InGa2As3 (P63mc) / r²SCAN / shear modulus (Hill average): 38.37 GPa / Young's modulus (Hill average): 96.26 GPa / elastic constant C11: 119.2 GPa / elastic constant C12: 42.02 GPa / elastic constant C13: 29.57 GPa
Sr2TiCrO6 (P4/mmm) / r²SCAN / density of states within about 0.2 eV of the Fermi level: 0.316 states/eV per atom / spin polarisation near the Fermi level: 100 % / largest spin moment on one atom: 1.671 μB
GaScO₃ (P3m1) / GGA-PBE / electron effective mass: 0.32 m_e
zirconium orthosilicate (ZrSiO₄) (I4₁md) / TPSS / theoretical band gap: 3.18 eV [experiment: ZrSiO4 (I41/amd): band gap = 7.1 eV (estimate from synchrotron-excited luminescence spectra)]
Ga₂AlBN₄ (Cm), at 6 GPa / rVV10 (remark: doubtful) / hole mass (harmonic mean over directions): 1.136 m_e
orthorhombic lithium gallium sulfide / PET-OMAD-S+D3(BJ) (machine-learned potential) / volume: 19.0 Å³/atom [experiment: volume = 19.90 Å³/atom (diffraction)]
alpha-cristobalite silicon dioxide / LDA / volume: 14.0 Å³/atom [experiment: volume = 14.36 Å³/atom (301 K, diffraction)]
Mo2Si5C7 (R3m) / rSCAN / density of states within about 0.4 eV of the Fermi level: 0.254 states/eV per atom
ScAlSi2O7 (C2) / MACE-MPA-0 (machine-learned potential) / volume: 10.8 Å³/atom
Sr₂CuO₂I₂, ultrathin sheet, -0.5% biaxial strain in its plane / GGA-PBE / energy relative to the unstrained cell: 0.551 meV/atom
ordered WSe₀.₇₅Te₁.₂₅ (Pm) / optB88-vdW / volume: 25.4 Å³/atom
H₄NBr (P4̄3m) / GGA-PBEsol / shear modulus (Hill average): 12.82 GPa / Young's modulus (Hill average): 32.59 GPa / elastic constant C11: 42.12 GPa / elastic constant C12: 14.49 GPa / elastic constant C44: 12.20 GPa
germanium (Ge) (Ia3̄) / GFN1-xTB (tight binding) / lowest optical phonon at the zone centre (negative if imaginary): 75.35 cm⁻¹
ordered CdTe₀.₅Se₀.₅ (P4̄m2), -1.2% biaxial strain in the (110) plane / mBJ / electron effective mass: 0.15 m_e
Cd₂AsBr (R3m) / optB88-vdW (remark: doubtful: the cell is unstable against strain in DFT) / shear modulus (Hill average): 3.72 GPa / Young's modulus (Hill average): 10.77 GPa / elastic constant C11: 56.36 GPa / elastic constant C12: 52.53 GPa / elastic constant C13: 17.31 GPa / elastic constant C33: 36.00 GPa
BiSbSeTe₂ (P2₁/m), +1.6% biaxial strain in the (010) plane / PBE+D3(BJ) / lowest optical phonon at the zone centre (negative if imaginary): 37.88 cm⁻¹